Calculated properties

SevenNet-0 (machine-learned potential) run on TaAuZn2 in Cmmm finished: average volume per atom = 16.1 A^3/atom
DFT-PBEsol run on HfNbMnCo in F-43m, neutral Hf vacancy (V(Hf)), supercell size: 32 atoms finished: mean radial displacement of the defect's first coordination shell (positive outward) = -0.015 Å, displacement d_max of the most displaced host atom = 0.104 Å
BEEF-vdW run on NbRh2Al, (110)-oriented slab, slab thickness of about 8 Å finished: workfunction = 4.70 eV
MS-PBEl run on Ti4Bi3Sb in R3 (remark: doubtful: it includes the strain energy of another functional's geometry) finished: enthalpy of mixing ΔH_mix from the P213 end members TiBi and TiSb = 4.754 meV per atom
hybrid DFT (HSE06) run on Lu2ScAlO6 in R3 finished: calculated maximum gap around the Fermi energy = 5.842 eV, calculated energy gap between occupied and unoccupied states = 5.842 eV
DFT (r2SCAN) run on ScNi6Si6 in P-31m, Mn-on-Ni substitution (Mn(Ni)), sublattice concentration 1/18 finished: density of electronic states g(E) within roughly 0.4 eV on either side of the Fermi level = 0.514 states/eV per atom
rev-vdW-DF2 run on VSnS2Se2 in P2/m finished: average layer-to-layer distance = 5.711 Å
DFT (r2SCAN) run on HfTi4W in Cmmm finished: E_f = 0.06 eV atom⁻¹
DFT-PBEsol run on arsenic dioxide, Br-on-O substitution (Br(O)) (site 1 of 3) in a sheet, sublattice concentration 1/16 finished: substitution energy = 1.00 eV
r2SCAN+SOC run on Sc5Si3 in P63/mcm, Sb-on-Sc substitution (Sb(Sc)) (15-fold site), sublattice concentration 1/20 finished: density of electronic states g(E) within roughly 0.4 eV on either side of the Fermi level = 0.595 states/eV per atom
rev-vdW-DF2 run on CsTe4 in P21/c, neutral native Te interstitial (Te(i)), 40-atom simulation cell, Cs-rich chemical potentials (remark: doubtful: it includes the strain energy of another functional's geometry) finished: ΔEf = 1.43 eV
MS1 run on tantalum phosphide in I41md, N-on-P substitution (N(P)), sublattice concentration 1/18 (remark: doubtful: it includes the strain energy of another functional's geometry) finished: substitution energy = 1.34 eV
hybrid DFT (HSE06) run on TiTa2NbC4 in P4mm finished: calculated bandgap = 0.00 eV
r2SCAN+D4 run on Ca2SCl2 in R-3m (remark: doubtful: it includes the strain energy of another functional's geometry) finished: E_f = -2.64 eV atom⁻¹
hybrid DFT (HSE06) run on CdZn3S3Se(010) surface in Cm, slab thickness = 7.8 Å finished: calculated bandgap = 3.32 eV
DFT-PBEsol run on NiAgAl3 in R3m, neutral Ni-on-Al antisite defect (Ni(Al)) (next to 3 Ni), 35-atom cell, chemical potentials of the pure elements finished: ΔEf = -0.15 eV
PET-OMat-S (machine-learned potential) run on SrCaNi4Sn2 in P-6m2, neutral Sr vacancy (V(Sr)), 32-atom cell, chemical potentials of the pure elements finished: ΔEf = 2.63 eV
hybrid DFT (HSE06) run on Mn2Ta2O7(010) surface in C2/m, slab thickness = 8.9 Å (remark: not the ground state) finished: highest spin magnetic moment among all atomic sites = 4.377 μB
MACE-MPA-0 (machine-learned potential) run on NbO-type molybdenum mononitride finished: average volume per atom = 12.0 A^3/atom; vs experiment: MoN (P63mc): volume 10.01 Å³/atom (diffraction)
DFT (r2SCAN) run on HfZrSn(100) surface in P4/nmm, slab thickness = 4.1 Å finished: density of electronic states g(E) within roughly 0.2 eV on either side of the Fermi level = 1.226 states/eV per atom
PET-MAD-S 1.6 (machine-learned potential) run on IrPd5 in P-6m2 finished: average volume per atom = 14.8 A^3/atom
r2SCAN+D3(BJ) run on ZrSe2I2 in C2/m, 2D sheet, N = 2 layers finished: cleaving energy = 0.23 J/m2
DFT (r2SCAN) run on La2YRh4Sb3 in P-4m2, neutral Y-on-Rh antisite defect (Y(Rh)) (site 2 of 3), 30-atom cell, chemical potentials of the pure elements finished: ΔEf = 0.38 eV
DFT (r2SCAN) run on MoAl4 in Cm, Pt substituting for Mo (10-fold site), 1 in 6 finished: unit cell dimension a = 5.231 Å, b = 17.68 Å, c-axis lattice parameter = 5.160 Å, average distance from the dopant site to its 10 nearest neighbors = 2.698 Å, ΔV_atom/V_atom = -0.994 %